Calculated properties

PBEsol run on willemite-II silicon nitride in No. 220, [001]–[110] shear strain: +3.38% finished: theoretical smallest direct gap = 3.820 eV [experimental value: unstrained Si3N4 (cubic spinel, Fd-3m): band gap = 4.8 eV (powder, soft X-ray absorption and emission spectroscopy)]
GFN1-xTB (tight binding) run on C (carbon) in No. 166, +2% (0001) biaxial strain finished: total energy per atom referenced to zero strain = 30.23 meV/atom, ⟨σ_∥⟩ (tension positive) = 26.80 GPa